Computed values

Task: estimate the rev-vdW-DF2 result for S2Se4Ti2V (space group #156).
Answer: magnetic moment per atom 0.07 μ_B/atom

Q: What does PBEsol give for Ag2Ba3P4 (space group #12)?
A: The bulk modulus B0 is 62 GPa.

Task: estimate the HSE06 result for W5Co (space group Cmmm) (-2.25% uniaxial strain along [100]) (remark: doubtful).
Answer: total energy per atom referenced to zero strain 10.17 meV/atom and stress along the uniaxial loading direction (positive for tension) -9.201 GPa

Task: estimate the vdW-DF-cx result for Au5SnZn4 (space group #123) (remark: doubtful: it includes the strain energy of another functional's geometry).
Answer: ΔHf -0.19 eV/atom

Q: What does r2SCAN give for Pd5Pt (space group #189)?
A: The electronic DOS in a window of about ±0.2 eV centered on the Fermi energy is 2.100 states/eV per atom, the Hill shear modulus is 35.46 GPa, the Young's modulus E in the Hill approximation is 100.3 GPa, the C11 is 261.1 GPa, the C12 is 199.3 GPa and the C13 is 141.5 GPa.

Task: estimate the PBEsol result for Be2S7Zn5 (space group #160).
Answer: atomic volume 17.8 Å³/atom

Q: What does HSE06 give for Cd2Nb2O7 (space group #12) (fixed Mg2Nb2O7 cell)?
A: The computed min. direct gap is 4.732 eV.

Q: What does r2SCAN give for YNi4InAl2 (space group R-3m)?
A: The crystallographic density Dx is 6.553 g/cm³, the average nearest-neighbor distance is 2.487 Å, the cell parameter a is 4.082 Å, the unit-cell edge length c is 25.94 Å and the average In-site bond length (8 nearest neighbors) is 2.695 Å.

Q: What does HSE06 give for BaO6Pb2Ti (space group #216)?
A: The computed min. direct gap is 3.203 eV.

Q: What does r²SCAN+D3(BJ) give for 6R-Se2Ta (space group #160) (at p = 4.5 GPa)?
A: The volume strain εV is -7.776 %.

Task: estimate the HSE06 result for Pt3Al (space group Pm-3m) (-0.8% biaxial strain in the (110) plane).
Answer: atomic volume 14.5 Å³/atom

In the lab, B6Co21Sn2 (Fm-3m) shows a saturation moment per atom of 0.514 μB (tau (Cr23C6 type), per Co atom, extrapolated to 0 K and infinite field).
Task: estimate the PBEsol result for B6Co21Sn2 (space group #225).
Answer: magnetic moment per atom 0.66 μ_B/atom

Task: estimate the r2SCAN result for CrCuTe2 (space group #166) (at p = 6 GPa) (remark: doubtful: it relaxed to a cell whose proportions differ from the given one's by over 8%).
Answer: magnetic moment per atom 0.75 μ_B/atom

Task: estimate the PBEsol result for Al4Ge2La2Ni (space group #139).
Answer: atomic volume 19.7 Å³/atom

Task: estimate the optB88-vdW result for HfSTe (space group #10) (remark: doubtful: it includes the strain energy of another functional's geometry).
Answer: ΔHf -1.33 eV/atom

Q: What does PBEsol give for Fe5Ga (space group #164)?
A: The magnetic moment per atom is 1.79 μ_B/atom.

Q: What does MACE-MPA-0 (machine-learned potential) give for MgLaPd4In2 (space group R-3m)?
A: The Hill shear modulus is 24.29 GPa, the Young's modulus E in the Hill approximation is 65.86 GPa, the C11 is 133.7 GPa, the C12 is 74.77 GPa, the C13 is 55.40 GPa and the C33 is 80.69 GPa.

Q: What does PBEsol give for Fe6C3N2 (space group R-3m) (at 6 GPa)?
A: The cell parameter a is 3.156 Å, the unit-cell edge length c is 33.34 Å, the crystallographic density Dx is 6.911 g/cm³ and the average nearest-neighbor distance is 1.815 Å.

Q: What does r2SCAN give for CoNiCu3 (space group Imm2)?
A: The ΔHf is 0.06 eV/atom.

Task: estimate the r²SCAN+D3(BJ) result for C2N4O4S3 (space group C2/c) (-3% biaxial strain in the (001) plane, other dimensions held).
Answer: directionally averaged hole effective mass (harmonic mean) 2.838 m₀, total energy per atom referenced to zero strain 2.943 meV/atom and average of the two in-plane principal stresses (tension taken as positive) -1.206 GPa

Task: estimate the r²SCAN+D3(BJ) result for CTe2 (space group #136) (at p = 2 GPa).
Answer: atomic volume 30.8 Å³/atom

Q: What does CHGNet 0.3.0 (machine-learned potential) give for AlIn2Sb3 (space group #44) ([100] axis strained uniaxially by +2%) (remark: doubtful: it relaxed to a cell whose proportions differ from the given one's by over 8%)?
A: The total energy per atom referenced to zero strain is 0.939 meV/atom and the stress along the uniaxial loading direction (positive for tension) is 0.550 GPa.

Q: What does mBEEF give for cubic Al3Ti ([110] axis strained uniaxially by -1%)?
A: The electronic DOS in a window of about ±0.2 eV centered on the Fermi energy is 0.541 states/eV per atom, the average Fermi velocity is 5.392 10⁵ m/s, the total energy per atom referenced to zero strain is 2.483 meV/atom and the stress along the uniaxial loading direction (positive for tension) is -1.944 GPa.

Task: estimate the r2SCAN result for Mn2Co3PtNi2 (space group Pmm2).
Answer: magnetic moment per atom 1.83 μ_B/atom

Task: estimate the r²SCAN+rVV10 result for Cr4Ge2CN (space group P-3m1) (spins ferromagnetic).
Answer: computed Eg 0.00 eV

Task: estimate the r2SCAN result for Hf3OSi (space group #63) (at p = 4.5 GPa).
Answer: atomic volume 15.3 Å³/atom

Experimentally, SSr (Fm-3m) at ambient pressure has a volume of 27.26 Å³/atom (diffraction).
Q: What does AM05 give for SSr (space group #221) (at p = 3 GPa)?
A: The atomic volume is 22.5 Å³/atom.

Q: What does GLLB-SC give for CN2Zn (space group #166) ([1-100] axis strained uniaxially by +2%)?
A: The computed min. direct gap is 4.720 eV.

Q: What does WC give for O2RbYb (space group #166)?
A: The computed Eg is 0.00 eV.

Q: What does WC give for SSeTi (space group #24) ([010] axis strained uniaxially by -1%)?
A: The electron effective mass is 1.27 m₀.

Task: estimate the PBEsol result for Co3Cu2Pt2 (space group #12).
Answer: average Pt-site bond length (12 nearest neighbors) 2.612 Å

Task: estimate the PET-MAD-S 1.6 (machine-learned potential) result for AsBi3S3 (space group #11).
Answer: Hill shear modulus 15.83 GPa, Young's modulus E in the Hill approximation 39.85 GPa, polycrystalline Poisson's ratio ν (Hill average) 0.259, isotropic aggregate VP 2.671 km s⁻¹, polycrystalline transverse sound velocity 1.523 km s⁻¹ and elastic-constant Debye temperature TD 166.5 K